First-principles data

We ran GGA-PBEsol on monoclinic Zn (space group C2/m) and found that its electron-phonon coupling strength λ is 0.431 and its average distance an electron travels between collisions at 300 K is 16.88 nm. As measured, Zn (P63/mmc) has an electron–phonon coupling constant of 0.38 (by McMillan's formula, from measured Tc with mu* = 0.13).

We ran r²SCAN on orthorhombic CuNb3 (space group Cmmm) (constrained to the Nb3Pd lattice) and found that its electron-phonon coupling strength λ is 0.715 and its average distance an electron travels between collisions at 300 K is 3.866 nm.

We ran r²SCAN on cubic Ag3Pd (space group Pm-3m) and found that its electron-phonon coupling strength λ is 0.116 and its average distance an electron travels between collisions at 300 K is 49.35 nm.

When cubic MgOSr3 (space group Pm-3m) is calculated with r²SCAN, the electron-phonon coupling strength λ is 0.318 and the average distance an electron travels between collisions at 300 K is 5.849 nm.

We ran r²SCAN on orthorhombic CuTe2 (space group Pnnm) and found that its electron-phonon coupling strength λ is 0.545 and its average distance an electron travels between collisions at 300 K is 4.907 nm. Experimentally, CuTe2 (Pa-3) has an electron–phonon coupling constant of 0.5 (by McMillan's formula, from Tc and the Debye temperature).

We ran r²SCAN on orthorhombic InMgPt2 (space group Cmcm) and found that its electron-phonon coupling strength λ is 0.244 and its average distance an electron travels between collisions at 300 K is 23.46 nm.

We ran r²SCAN on orthorhombic Mo5Nb3 (space group Amm2) and found that its electron-phonon coupling strength λ is 0.291 and its average distance an electron travels between collisions at 300 K is 15.07 nm.

When cubic CuIrMgSc (space group F-43m) is calculated with r²SCAN, the electron-phonon coupling strength λ is 0.340 and the average distance an electron travels between collisions at 300 K is 8.451 nm.

We ran r²SCAN on cubic Au3Ir (space group Pm-3m) (remark: doubtful) and found that its electron-phonon coupling strength λ is 0.423 and its average distance an electron travels between collisions at 300 K is 5.998 nm.

When W is calculated with GGA-PBEsol, the electron-phonon coupling strength λ is 0.300 and the average distance an electron travels between collisions at 300 K is 17.25 nm. As measured, W (Im-3m) has an electron–phonon coupling constant of 0.28 (empirical, from tunnelling, Tc and specific heat).

We ran r²SCAN on orthorhombic BaP4Pt2 (space group Immm) and found that its electron-phonon coupling strength λ is 0.253 and its average distance an electron travels between collisions at 300 K is 15.17 nm.

We ran GGA-PBEsol on trigonal C3HfNbTa (space group P3m1) ((11-20)-plane biaxial strain: -1.2%) and found that its electron-phonon coupling strength λ is 0.539 and its average distance an electron travels between collisions at 300 K is 6.409 nm.

We ran r²SCAN on orthorhombic MoW3 (space group Cmcm) and found that its electron-phonon coupling strength λ is 0.289 and its average distance an electron travels between collisions at 300 K is 16.61 nm.

We ran r²SCAN on monoclinic C3Nb2W (space group Cm) and found that its electron-phonon coupling strength λ is 1.016 and its average distance an electron travels between collisions at 300 K is 2.036 nm.

We ran GGA-PBEsol on Ta2Nb2CN (space group Imm2) (on the lattice of Ta2Mo2CN) and found that its electron-phonon coupling strength λ is 0.995 and its average distance an electron travels between collisions at 300 K is 1.982 nm.

We ran r²SCAN on orthorhombic AgCu2Ir (space group Pmm2) and found that its electron-phonon coupling strength λ is 0.622 and its average distance an electron travels between collisions at 300 K is 5.406 nm.